{"formula": "AgMnSe2", "sg": "R3m", "xc": "HSE06", "maximum local spin moment [μB]": 4.145}
{"formula": "Cs2InBiBr6", "sg": "Fm-3m", "case": "+2% biaxial strain in the (001) plane", "xc": "r2SCAN", "electron band mass [m0]": 0.20}
{"formula": "CTe2", "sg": "P4_2/mnm", "xc": "optB86b-vdW", "calculated min. direct gap [eV]": 1.351}
{"formula": "Ge3Cl2Br4", "sg": "P-3m1", "case": "+3.6% biaxial strain in the (0001) plane", "xc": "GLLB-SC", "hole conductivity effective mass (directional harmonic mean) [m0]": 1.608}
{"formula": "HfTa2VS8", "sg": "P2/m", "xc": "r2SCAN+D3(BJ)", "heat of formation [eV per atom]": -1.38}
{"formula": "Ni2Mo2Si3Ge", "sg": "P4mm", "xc": "r2SCAN", "volume per atom [Å^3/atom]": 12.9}
{"formula": "AgCo2Sn4", "sg": "R-3m", "xc": "HSE06", "calculated band gap [eV]": 0.00}
{"formula": "ScCo2Ga2", "sg": "I4/mmm", "xc": "RPA@r2SCAN", "heat of formation [eV per atom]": -0.30}
{"formula": "HgGaCl4", "sg": "P-1", "case": "-2.4% uniaxial strain along [100]", "xc": "LDA", "volume per atom [Å^3/atom]": 23.6}
{"formula": "Cs2SCl2Br4", "sg": "I4/mmm", "case": "on the lattice of Cs2SeCl2Br4", "xc": "HSE06", "calculated min. direct gap [eV]": 2.878}
{"formula": "V3CoNi3Si5", "sg": "R3m", "xc": "r2SCAN", "total magnetic moment per atom [μ_B/atom]": 0.16}
{"formula": "Co3Pd", "sg": "Imm2", "xc": "MACE-MPA-0 (machine-learned potential)", "volume per atom [Å^3/atom]": 12.2}
{"formula": "CO2", "sg": "Pbcn", "xc": "r2SCAN+D3(BJ)", "remark": "doubtful: two programs disagree under rVV10", "volume per atom [Å^3/atom]": 14.3, "measured": "CO2 (Pa-3): volume = 14.82 Å³/atom (150 K, diffraction)"}
{"formula": "Cu3SbTe4", "sg": "I-42m", "case": "+3% biaxial strain in the (001) plane, other dimensions held", "xc": "r2SCAN", "mean NN distance [Å]": 2.650, "minimum distance from Sb to its nearest neighbors [Å]": 2.889, "maximum distance from Sb to its first-shell neighbors [Å]": 2.889}
{"formula": "C4H5N3O5", "sg": "P-1", "case": "+1.5% biaxial strain in the (001) plane", "xc": "DSH", "calculated min. direct gap [eV]": 5.670}
{"formula": "Nb3MoRu2", "sg": "P4/mmm", "xc": "BEEF-vdW", "heat of formation [eV per atom]": -0.23}
{"formula": "AgCu8", "sg": "R-3", "xc": "EAM (force field)", "G_Hill [GPa]": 20.78, "Young's modulus (Voigt–Reuss–Hill average) [GPa]": 58.81, "energy relative to the I4/mmm phase [meV per atom]": 13.85, "VRH Poisson's ratio": 0.415, "longitudinal sound velocity vl (polycrystalline) [km s⁻¹]": 3.976, "transverse sound velocity vt of the polycrystalline aggregate [km s⁻¹]": 1.515}
{"formula": "Ga7AlTeSe7", "sg": "P3m1", "case": "at 1 GPa", "xc": "HSE06+D3", "volume per atom [Å^3/atom]": 24.8}
{"formula": "C18H8N4Se2", "sg": "C2/m", "case": "at 1 GPa", "xc": "rVV10", "density of states within about 0.4 eV of the Fermi energy [states/eV per atom]": 0.156}
{"formula": "LiIn2AsS2", "sg": "I-4m2", "xc": "mBEEF", "volume per atom [Å^3/atom]": 24.7}
{"formula": "MoCoPd2", "sg": "P4/mmm", "xc": "MACE-MPA-0 (machine-learned potential)", "heat of formation [eV per atom]": 0.13}
{"formula": "VAl4", "sg": "I4/m", "xc": "HSE06", "remark": "without LO-TO splitting", "maximum zone-center phonon frequency (no LO-TO splitting) [cm-1]": 370}
{"formula": "BaCaZn4As4", "sg": "Cmmm", "xc": "SevenNet-0 (machine-learned potential)", "volume per atom [Å^3/atom]": 22.5}
{"formula": "SnCd4Se4Te", "sg": "R3m", "case": "on the lattice of SnGe4Se4Te", "xc": "LDA", "density of states within about 0.2 eV of the Fermi energy [states/eV per atom]": 0.150}
{"formula": "C5H14ClN3", "sg": "P2_1/c", "case": "at 6 GPa", "xc": "vdW-DF3-opt2", "calculated band gap [eV]": 4.15}
{"formula": "CsRbV2N4", "sg": "F-43m", "case": "-3.6% biaxial strain in the (001) plane", "xc": "r2SCAN", "volume per atom [Å^3/atom]": 17.3}
{"formula": "MgLuNi2P2", "sg": "P-3m1", "xc": "PBEsol", "heat of formation [eV per atom]": -0.93}
{"formula": "Ga3Se2S", "sg": "P3m1", "case": "at 4 GPa", "xc": "PBE0-1/3", "calculated band gap [eV]": 2.71}
{"formula": "SbGaO2Se", "sg": "P4mm", "case": "-1.5% biaxial strain in the (001) plane", "xc": "r2SCAN0", "photon energy at which the absorption coefficient reaches 10 μm⁻¹ [eV]": 3.688, "R at 589 nm [%]": 21.55, "refractive index at a wavelength of 589 nm": 2.733, "k (589 nm)": 0.000, "refractive index at a wavelength of 193 nm": 2.831, "k (193 nm)": 1.808}
{"formula": "MgZn2O3", "sg": "P3m1", "case": "+1.2% uniaxial strain along [11-20]", "xc": "evGW0@r2SCAN", "calculated band gap [eV]": 3.43, "measured": "MgZn2O3 (alloy, P63mc): band gap = 3.99 eV (film, optical transmission)"}
{"formula": "ZnPo", "sg": "F-43m", "xc": "HSE06", "calculated min. direct gap [eV]": 0.413}
{"formula": "MgBeGe2P4", "sg": "I-4", "case": "on the lattice of MgBeSi2P4", "xc": "PET-OMat-S (machine-learned potential)", "C44 [GPa]": 54.22, "VRH Poisson's ratio": 0.298, "longitudinal sound velocity vl (polycrystalline) [km s⁻¹]": 6.628, "transverse sound velocity vt of the polycrystalline aggregate [km s⁻¹]": 3.554, "θD from the mean sound velocity [K]": 442.8}